First-principles data

## CoNb2O6 (C2/m)
PBE results
volume: 12.7 Å³ per atom
measured: CoNb2O6 (Pbcn): volume = 11.32 Å³/atom (diffraction)

## Hf2CSn MAX phase, B substitutional on C, 1 of 8 replaced
r2SCAN results
a-axis lattice constant: 3.345 Å
c: 14.39 Å
avg. dopant–NN distance (6 neighbors): 2.312 Å
volumetric strain based on volume per atom: 0.854 %